Simulation summary

| formula | space group | case | method | remark | result | lab value |
|---|---|---|---|---|---|---|
| Cd2MgO3 | P-3m1, no. 164 | +1% biaxial strain in the (0001) plane | DFT-PBEsol | - | energy relative to the unstrained cell 1.608 meV/atom; mean in-plane stress, positive in tension 2.296 GPa | - |
| cubic CsMnF3 | Pm-3m | - | PBE+U | - | elastic Debye temperature 346.1 K | - |
| ZnMgO2 | P3m1, no. 156 | P3m1 order with 50% unlike pairs | rigid-ion Morse (force field) | - | energy relative to the P3m1 order with 33% unlike pairs -0.155 meV/atom | - |
| SnVS4 | P2/m, no. 10 | -0.75% biaxial strain in the (100) plane | PBE+D3(BJ) | not the ground state | volume 19 Å³/atom | - |
| crednerite MnCuO2 | - | - | WC | not the ground state | net magnetic moment 1.0 μB/atom | - |
| GeSiO4 | P6_3, no. 173 | at 3 GPa | DFT-PBE | - | lattice constant a 4.973 Å; lattice constant c 8.909 Å; density 2.866 g/cm³; mean distance to the nearest neighbour 1.638 Å; shortest distance from O to its first shell of neighbours 1.605 Å; longest distance from O to its first shell of neighbours 1.747 Å | - |
| 2H-SiGe | - | -1.5% uniaxial strain along [1-100] | DFT-PBEsol | - | mean transverse strain 0.283 % | - |
| SnSe2 | - | sheet | RPBE | - | ionization energy 6.0 eV | - |
| SiC7 | P-43m | +2.4% biaxial strain in the (001) plane, other dimensions held | GW (G₀W₀@PBE) | - | computed band gap 3.3 eV | - |
| barium ditelluride | I4/mcm, no. 140 | +2% biaxial strain in the (001) plane | DFT-PBE | - | mean electron effective mass 0.34 m_e | - |
| silver chromium diselenide | R3m, no. 160 | - | DFT-PBE | - | largest spin moment on one atom 2.799 μB | ordered moment = 2.53 μB (hexagonal delafossite-type, polar R3m, for Cr, 1.5 K, neutron powder diffraction) |
| Zn3BeS4 | R3m, no. 160 | - | PBE0 | - | computed smallest direct gap 4.597 eV | - |
| Co2Ta | Fd-3m, no. 227 | -1% biaxial strain in the (111) plane | EAM (force field) | - | energy relative to the unstrained cell 2.633 meV/atom; mean in-plane stress, positive in tension -3.304 GPa | - |
| GaInAsSb | Pmm2, no. 25 | -0.8% biaxial strain in the (100) plane | DFT-PBEsol | - | computed band gap 0.0 eV | - |
| FeNiKAs2 | I-4m2, no. 119 | - | DFT-PBE | - | lattice constant a 3.801 Å; lattice constant c 13.85 Å; density 5.037 g/cm³; mean distance to the nearest neighbour 2.548 Å | - |
| Mn3Pd2Ni2 | R3m | - | MACE-MPA-0 (machine-learned potential) | not the ground state | lowest optical phonon at the zone centre (negative if imaginary) 54.73 cm⁻¹ | - |
| MoWNb2O8 | Pmmm, no. 47 | - | PET-OMat-S (machine-learned potential) | doubtful: it relaxed to a cell whose proportions differ from the given one's by over 8% | shear modulus (Hill average) 68.01 GPa; Young's modulus (Hill average) 183.8 GPa | - |
| Pt2ZnCoO4 | P2/m | -2% biaxial strain in the (100) plane | DFT-PBEsol | - | longest distance from Co to its first shell of neighbours 1.872 Å; strain normal to the (100) plane 2.145 % | - |
| ZnCd3S2Se2 | R3m, no. 160 | -1.5% biaxial strain in the (11-20) plane | DFT-PBEsol | - | volume 25 Å³/atom | - |
| MgNaAs | P4/nmm, no. 129 | - | DFT-PBE | doubtful | mean electronic relative permittivity 8.534 | - |
| Al5PAs4 | R3m, no. 160 | - | GFN1-xTB (tight binding) | - | volume 22 Å³/atom | - |
| Mn5S8 | C2/m, no. 12 | - | DFT-PBEsol | - | density 4.659 g/cm³; mean distance to the nearest neighbour 2.238 Å; lattice constant a 10.21 Å; lattice constant b 6.595 Å; lattice constant c 5.626 Å; β of the conventional cell 91.03 ° | - |
| bismuth trifluoride | Pm-3m, no. 221 | - | PBE0 | - | computed band gap 4.9 eV | - |
| Al2Y3InN6 | Cm, no. 8 | - | DFT (LDA) | - | mean electron effective mass 0.26 m_e | - |
| AuSn2Sb2 | C2/c | - | optB88-vdW | - | computed band gap 0.0 eV | - |
| AlIn3O6 | R3, no. 146 | - | DFT-PBEsol | - | mean electron effective mass 0.21 m_e | - |
| GaIn3Te4 | - | two-dimensional (2D) nanosheet, -1.5% biaxial strain in its plane | PBE+D3(BJ) | - | computed smallest direct gap 1.460 eV | - |
| PbScPBr2 | P-6m2, no. 187 | at 3 GPa | DFT (LDA) | - | lowest optical phonon at the zone centre (negative if imaginary) -153.5 cm⁻¹ | - |
| SnSiO4 | Pc, no. 7 | -1% biaxial strain in the (001) plane | TPSS | doubtful | hole mass (harmonic mean over directions) 4.654 m_e | - |
| A-type Y2O3 | P-3m1 | - | GW (G₀W₀@PBE) | - | computed band gap 5.8 eV | Y2O3 (Ia-3): band gap = 5.6 eV (approximate) |
| germanium nitride | P31c, no. 159 | - | DFT (LDA) | - | volume 12 Å³/atom | - |
| B1 cerium monotelluride | - | - | DFT-PBEsol | without LO-TO splitting | highest zone-center phonon frequency 167 cm-1 | - |